Within HSE06+D3, ZnTa2O6 (P42/mnm) is found to have a volume of 11 Å³ per atom. When ZnTa2O6 (Pbcn) is measured, the volume is 11.32 Å³/atom (diffraction).
Within r2SCAN0, hashemite (barium chromate) is found to have a volume of 15 Å³ per atom. Experimentally, it has a volume of 15.38 Å³/atom (diffraction).
CrB-type PrNi was studied in HSE06, where its volume equals 22 Å³ per atom. As measured, it has a volume of 22.06 Å³/atom (diffraction).
Within r2SCAN+D3, hexavanadium tridecaoxide (V6O13) (C2/m, no. 12) is found to have a volume of 11 Å³ per atom. Experiment gives it a volume of 11.49 Å³/atom (diffraction).
ordered Ba0.5Sr0.5TiO3 (Fm-3m, no. 225) was studied in rev-vdW-DF2, where its volume equals 12 Å³ per atom.
Ba2BiInSe5 (Cmc21) was studied in vdW-DF-cx, where its volume equals 30 Å³ per atom. In experiments on Ba2BiInSe5 (Cmc21), the volume is 30.29 Å³/atom (293 K, diffraction).
Na2ZnGe2Se6 (I4/mcm, no. 140) was studied in r2SCAN0, where its volume equals 26 Å³ per atom. Experiment gives it a volume of 25.62 Å³/atom (293 K, diffraction).
Within HSE06, monoclinic germanium phosphide (remark: it relaxed far from the starting structure) is found to have a volume of 24 Å³ per atom. Experiment gives it a volume of 20.75 Å³/atom (90 K, diffraction).
tetragonal sodium thioantimonate (P-42_1c, no. 114) was studied in PBE0, where its volume equals 24 Å³ per atom. When Na3SbS4 (P-421c) is measured, the volume is 23.39 Å³/atom (diffraction).
Y-cesium tin iodide was studied in B3LYP, where its volume equals 51 Å³ per atom. Measurements on it find a volume of 43.59 Å³/atom (300 K, diffraction).
vacancy-ordered double perovskite Cs2TeBr6 (Fm-3m) was studied in r2SCAN, where its volume equals 38 Å³ per atom. Experiment gives it a volume of 35.85 Å³/atom (diffraction).
platinum(II) sulfide (PtS) (P4_2/mmc, no. 131) was studied in LAK, where its volume equals 19 Å³ per atom. Experimentally, it has a volume of 18.36 Å³/atom (diffraction).